At the r2SCAN level, TiNb₂TaC₄ (P2/m) (+3.6% uniaxial strain along [010]) shows a volume of 11.2 Å³ per atom.
According to PBEsol, KBi4O6I (P6/mmm) has a volume of 25.3 Å³ per atom.
At the PET-OMAD-S+D3(BJ) (machine-learned potential) level, GeSi₂O₆ (C2) shows a volume of 12.6 Å³ per atom.
According to PBEsol, CaPbHf₂O₆ (P4/mmm) has a volume of 13.6 Å³ per atom.
At the r2SCAN level, WHf₂SiO₈ (Pm) (at 1.5 GPa) shows a volume of 10.9 Å³ per atom.
According to PBE, Tm2Co3B6 (Cmmm) has a volume of 10.2 Å³ per atom.
At the r2SCAN level, KZnLuH₆ (P3m1) (remark: doubtful: it relaxed to a cell whose proportions differ from the given one's by over 8%) shows a volume of 11.1 Å³ per atom.
Experiment gives unstrained Ba2YInSe5 (Cmc21) a volume of 29.37 Å³/atom (153 K, diffraction). At the PBEsol level, Ba₂YInSe₅ (Cmc2₁) (+1.5% biaxial strain in the (001) plane) shows a volume of 29.5 Å³ per atom.
According to PBE, SnSiO₄ (P2₁) has a volume of 16.7 Å³ per atom.
At the PBEsol level, CoCu₃ (I4/mmm) shows a volume of 11.1 Å³ per atom.
At the MACE-MPA-0 (machine-learned potential) level, SbFeO3 (R3m) (remark: not the ground state) shows a volume of 14.0 Å³ per atom.
As measured, V (Im-3m) at ambient pressure has a volume of 13.85 Å³/atom (300 K, diffraction). At the MEAM (force field) level, body-centered cubic V (at 3 GPa) shows a volume of 13.7 Å³ per atom.